Computed values

With HSE06 hybrid DFT, we obtain for weberite-type TaLa3O7 [Cmcm] a calculated smallest direct band-gap energy Eg,dir of 5.13 eV. Experiment gives TaLa3O7 (Cmcm) a band gap of 4.6 eV (orthorhombic weberite).
Calculations on La4AuSi5O18 [P1] with HSE06 hybrid DFT yield a calculated smallest direct band-gap energy Eg,dir of 2.50 eV.
With HSE06 hybrid DFT, we obtain for Lu2SeS2 [Immm] a calculated smallest direct band-gap energy Eg,dir of 3.23 eV and a calculated band gap with SOC of 2.54 eV.
With HSE06 hybrid DFT, we obtain for In3AsSe3 [Pmm2] a calculated smallest direct band-gap energy Eg,dir of 1.01 eV and a calculated band gap with SOC of 0.99 eV.
With HSE06 hybrid DFT, we obtain for CdHg4S5 [P3m1] a calculated smallest direct band-gap energy Eg,dir of 0.66 eV and a calculated band gap with SOC of 0.63 eV.
With PBE0, we obtain for monoclinic hafnium oxide a calculated smallest direct band-gap energy Eg,dir of 6.55 eV, a ρ_calc of 10.08 g/cm3 and a decomposition energy (negative if stable) of -380 meV per atom. When it is measured, the smallest direct gap is 5.61 eV (monoclinic, powder, 300 K, diffuse reflectance) and the density is 10.108 g/cm³ (monoclinic, baddeleyite type, 298 K, X-ray density).
With r²SCAN+U, we obtain for V3Rb5O10 [P41212] a calculated smallest direct band-gap energy Eg,dir of 3.46 eV.
Calculations on TaSbO4 [Pnna] with HSE06 hybrid DFT yield a calculated smallest direct band-gap energy Eg,dir of 4.17 eV and a calculated band gap with SOC of 4.12 eV. Experiment gives TaSbO4 (Pna21) a band gap of 3.7 eV (powder, diffuse reflectance).
With HSE06 hybrid DFT, we obtain for Ga2GeS [Pna21] a calculated smallest direct band-gap energy Eg,dir of 1.64 eV and a calculated band gap with SOC of 1.61 eV.
With HSE06 hybrid DFT, we obtain for TiZrS6 [Pm] a calculated smallest direct band-gap energy Eg,dir of 1.50 eV and a calculated band gap with SOC of 1.47 eV.
Calculations on zinc-blende aluminum nitride with HSE06 hybrid DFT yield a calculated smallest direct band-gap energy Eg,dir of 5.55 eV. Measurements on AlN (F-43m) find a smallest direct gap of 5.93 eV (film, spectroscopic ellipsometry).
With HSE06 hybrid DFT, we obtain for MgBe2Se3 [Cc] a calculated smallest direct band-gap energy Eg,dir of 3.86 eV.
With HSE06 hybrid DFT, we obtain for Al2CaBr8 [C2/m] a calculated smallest direct band-gap energy Eg,dir of 5.25 eV.
Calculations on AgCu2AsS4 [I-42m] with HSE06 hybrid DFT yield a calculated smallest direct band-gap energy Eg,dir of 1.20 eV.
With HSE06 hybrid DFT, we obtain for Mg2InPN4 [Pmn21] a calculated smallest direct band-gap energy Eg,dir of 3.24 eV and a calculated band gap with SOC of 3.22 eV.
With HSE06 hybrid DFT, we obtain for rhombohedral antimony selenide a calculated smallest direct band-gap energy Eg,dir of 0.38 eV. Measurements on Sb2Se3 (orthorhombic, Pnma) find a smallest direct gap of 1.17 eV (298 K).
Calculations on In4HfSe8 [R3m] with HSE06 hybrid DFT yield a calculated smallest direct band-gap energy Eg,dir of 1.08 eV and a calculated band gap with SOC of 0.94 eV.
Calculations on Cd2SiO4 (cadmium orthosilicate) [Fddd] with HSE06 hybrid DFT yield a calculated smallest direct band-gap energy Eg,dir of 3.32 eV.
With r2SCAN meta-GGA, we obtain for GeAs4Te7 [P-3m1] a calculated smallest direct band-gap energy Eg,dir of 0.55 eV and a calculated band gap with SOC of 0.32 eV.
With HSE06 hybrid DFT, we obtain for Cu2SiSe2S [Cmc21] a calculated smallest direct band-gap energy Eg,dir of 2.10 eV and a calculated band gap with SOC of 1.87 eV.
With HSE06 hybrid DFT, we obtain for Nb3Rb2F9 [C2/m] a calculated smallest direct band-gap energy Eg,dir of 2.24 eV.
With r²SCAN+U+rVV10, we obtain for CrV(P2O7)2 [P1] a calculated smallest direct band-gap energy Eg,dir of 0.61 eV.
With HSE06 hybrid DFT, we obtain for HgSrSiSe4 [Ama2] a calculated smallest direct band-gap energy Eg,dir of 2.52 eV.
Calculations on BiYO4 [P2/c] with HSE06 hybrid DFT yield a calculated smallest direct band-gap energy Eg,dir of 2.21 eV and a calculated band gap with SOC of 2.19 eV.
Calculations on ScBi3O6 [R-3] with HSE06 hybrid DFT yield a calculated smallest direct band-gap energy Eg,dir of 3.71 eV, a calculated band gap with SOC of 3.35 eV, a ρ_calc of 7.88 g/cm3 and a decomposition energy (negative if stable) of 62 meV per atom.
With HSE06 hybrid DFT, we obtain for Ti2HfO6 [Pbcn] a calculated smallest direct band-gap energy Eg,dir of 4.87 eV and a calculated band gap with SOC of 4.86 eV.
With HSE06 hybrid DFT, we obtain for Cs2PbTe3 [C2/m] a calculated smallest direct band-gap energy Eg,dir of 0.31 eV and a calculated band gap with SOC of 0.00 eV.
Calculations on InZn2CuSe4 [I-42m] with HSE06 hybrid DFT yield a calculated smallest direct band-gap energy Eg,dir of 1.44 eV, a ρ_calc of 5.40 g/cm3 and a decomposition energy (negative if stable) of 4 meV per atom.
With HSE06 hybrid DFT, we obtain for RbCd2Cl5 [Cmcm] a calculated smallest direct band-gap energy Eg,dir of 5.04 eV.
Calculations on Sn2Zn2AsP3 [C2] with HSE06 hybrid DFT yield a calculated smallest direct band-gap energy Eg,dir of 1.40 eV, a calculated band gap with SOC of 1.36 eV, a ρ_calc of 4.75 g/cm3 and a decomposition energy (negative if stable) of 3 meV per atom.
With HSE06 hybrid DFT, we obtain for Ba2AgP2O8 [C2/m] a calculated smallest direct band-gap energy Eg,dir of 2.31 eV.
Calculations on NdLiGeO4 [Pbcn] with HSE06 hybrid DFT (remark: 4f levels left out) yield a calculated smallest direct band-gap energy Eg,dir of 6.10 eV.